Simulation summary

Ga2AlBN4 (Pm), -3% biaxial strain in the (001) plane | PBEsol | distance from nitrogen to the furthest atom in its first coordination sphere 1.911 Å | ε_zz (z normal to the (001) plane) 1.636 %
Rb₄CdNi₃F₁₂ (R3̄m) | r2SCAN | net magnetic moment μ 0.30 μB per atom
NaLiTa₂O₆ (R32) | PBEsol | ρ 7.171 g cm⁻³ | average distance from each atom to its closest neighbor 2.021 Å | cell parameter a 5.358 Å | c 13.63 Å | mean bond length between the Na site and its 12 nearest neighbours 2.743 Å
fcc copper | PBEsol (remark: doubtful) | B_0 175 GPa [experiment: bulk modulus = 137 GPa]
β-Ca₃Al₂N₄ | MS2 | calculated VBM–CBM gap 2.84 eV
AgWO₃ (Pm3̄m) | PBEsol | cell parameter a 3.895 Å | ρ 9.545 g cm⁻³ | average distance from each atom to its closest neighbor 2.109 Å
Cu₄Zn₄AsP₃ (P4̄3m) | r2SCAN+rVV10 | mean atomic volume 15.1 Å3/atom
In₄AlGaSe₆, freestanding sheet | MACE-MPA-0 (machine-learned potential) | ΔE_f -0.57 eV per atom